Crystal; Space group; Case; Functional; Remark; Result; measured
SSeSr2; P4/mmm; -; DFT (PBEsol); -; mean atomic volume 28.2 Å3/atom; -
AsHMgRa; P3m1; -; DFT (PBEsol); -; "hole effective mass mh* harmonically averaged over directions 0.626 mₑ; isotropic shear modulus μ (Hill approximation) 26.35 GPa; E_VRH 64.88 GPa; elastic stiffness constant C11 93.76 GPa; elastic stiffness constant C12 36.03 GPa"; -
H6Na2Pd; Fm-3m; -; MS0; doubtful; hole effective mass mh* harmonically averaged over directions 1.050 mₑ; -
Li3Tl; Fm-3m; +0.5% biaxial strain in the (111) plane; PET-OMAD-S (machine-learned potential); -; "strain energy 0.159 meV/atom; average in-plane stress (σxx + σyy)/2 (tensile > 0) 0.296 GPa"; -
MgPbSn2Te4; P2/m; -; HSE06 hybrid DFT; -; calculated direct band gap 0.662 eV; -
CsRbLiBi; P21/m; -; r2SCAN+D3(BJ)-ATM; -; formation energy -0.56 eV atom⁻¹; -
ClLi2RbSe; I4mm; -; DFT-LDA; -; hole effective mass mh* harmonically averaged over directions 1.369 mₑ; -
HgS2Zn; P-4m2; -; ωB97X; -; calculated bandgap energy 5.90 eV; -
AsGa4P2Sb; Pmm2; -; DFT (PBEsol); -; mean atomic volume 22.7 Å3/atom; -
PbSeSnTe; R3m; -; r2SCAN meta-GGA; without LO-TO splitting; maximum zone-center phonon frequency (no LO-TO splitting) 123 1/cm; -
CsIrSe2; P63/mmc; -; HSE06 hybrid DFT; -; Debye temperature ΘD from the average sound velocity 238.1 K; -
Cd3O4Zn; P-43m; +0.5% biaxial strain in the (110) plane; HISS; -; calculated bandgap energy 2.02 eV; unstrained Cd3O4Zn (alloy, Fm-3m): optical gap = 2.8 eV